Computed values

crystal, space group, observed, method, result
CaAl2S4, I-4, "CaAl2S4 (Fddd): band gap = 4.63 eV (single crystal, 300 K, optical energy gap)", HSEsol, computed band-gap energy 5.06 eV
BaCl6In2, P-6c2, -, HSE, computed minimum direct band gap 3.02 eV
La8CoO, P-3m1, -, r²SCAN, volume per atom 32.4 Å³ per atom
Na2ZnTiO4, C2221, -, HSE, volume per atom 14.2 Å³ per atom
open-framework Si (Si24), Cmcm, "band gap = 1.35 eV (Si24, quasi-direct)", an optimally tuned hybrid, computed band-gap energy 1.03 eV
AuCl2Tl, I4/mcm, -, r2SCAN+rVV10, incompressibility 24 GPa
O6Os2Pb, P-31m, -, "r2SCAN linear response, Monte Carlo", antiferromagnetic ordering temperature T_N from linear-response exchange parameters 409 K
F7FeRe, Cm, -, r2SCAN+U, highest magnetic moment on any atom 3.81 μB; saturation magnetization 0.19 T; energy of the lowest non-ferromagnetic order relative to the ferromagnetic state 39.9 meV per magnetic atom